HfSTe, sheet by MACE-MPA-0 (machine-learned potential) (remark: without LO-TO splitting) => highest optical phonon frequency at Γ 264 cm-1
tetragonal SiS2 in I-42d, +1.5% biaxial strain in the (001) plane by PET-OMat-S (machine-learned potential) (remark: without LO-TO splitting) => highest optical phonon frequency at Γ 527 cm-1 [observed: unstrained SiS2 (bulk chain structure of edge-sharing tetrahedra, Ibam): highest zone-centre phonon 630 cm⁻¹ (Raman)]
In2AlN2Sb in Imm2 by PET-OMat-S (machine-learned potential) (remark: without LO-TO splitting) => highest optical phonon frequency at Γ 632 cm-1
rhombohedral Sb in R-3m by PBEsol (remark: without LO-TO splitting) => highest optical phonon frequency at Γ 137 cm-1 [observed: highest zone-centre phonon 149.8 cm⁻¹ (A7 (Sb-I), 300 K, Raman spectroscopy)]